Calculated properties

Compound; Symmetry; System; experimental value; Theory; Remark; Result
trigonal Ga2AlN3; #156; substitutional C on the N site (site 5 of 6), doped with 16.7% carbon; Ga2AlN3 (alloy, P63mc): band gap 4.09 eV (film, photoluminescence peak); PW91; doubtful; calculated width of the largest electronic gap close to EF 0.728 eV
tetragonal Mg3ZnO4; #123; (110) surface plane, t_film = 10.6 Å; -; DFT (LDA); doubtful: it includes the strain energy of another functional's geometry; surface energy 1.14 J/m^2
hexagonal Zr3MoN4; #187; -; -; DFT-PBE; -; "C33 472.4 GPa; C44 82.18 GPa; νH 0.348; isotropic aggregate VP 7.053 km/s; transverse acoustic velocity vT in polycrystalline form 3.403 km/s; Debye characteristic temperature from elastic data 503.8 K"
cubic Tl2WCl6; #225; (110) surface plane, t_film = 14.2 Å; -; DFT-PBEsol; -; N(E) within ~0.2 eV of EF 1.220 states/eV per atom
trigonal SnSSe; #156; substitutional Al on the Sn site (next to 6 S), 1-in-8 replacement; SnSSe (alloy, P-3m1): band gap 1.59 eV (nanostructure, diffuse reflectance); r²SCAN+rVV10; -; "calculated width of the largest electronic gap close to EF 0.720 eV; calculated HOMO-LUMO gap 0.000 eV"
orthorhombic SnGe; #51; neutral missing Sn atom, simulation box of 32 atoms; -; DFT-r2SCAN; -; "avg. 1NN radial relaxation around the defect (+ outward, − inward) -0.421 Å; largest host-atom relaxation distance 0.582 Å"
monoclinic InAl5PAs5; #8; -; -; AM05; -; "calculated width of the largest electronic gap close to EF 1.192 eV; calculated HOMO-LUMO gap 1.192 eV"
MoNbS4; -; sheet; -; DFT (LDA); doubtful; N(E) within ~0.4 eV of EF 0.461 states/eV per atom
wurtzite AlN; P63mc; -; a = 3.111 Å (wurtzite), density 3.26 g/cm³ (hexagonal, theoretical); DFT-PBE; -; "unit-cell edge length a 3.130 Å; cell length c 5.018 Å; density 3.197 g/cm^3; mean NN distance 1.903 Å; minimum distance between any two atoms 1.903 Å"
orthorhombic chromium(III) tantalate (CrTaO4); #65; neutral missing Ta atom, simulation box of 24 atoms; -; DFT-PBEsol; -; "N(E) within ~0.4 eV of EF 0.319 states/eV per atom; spin polarisation near the Fermi level 99.82 %; total magnetic moment per cell 6.999 μ_B; maximum spin magnetic moment on a single atom 1.967 μ_B"
rock-salt ZrC; Fm-3m; (001) surface, 14.1 Å film; ZrC (Fm-3m): work function 3.8 eV; DFT-PBE; -; vacuum work function 3.97 eV
tetragonal Cs2Pb2BrCl5; #139; -; -; DFT-PBEsol; -; volume 36.1 A^3/atom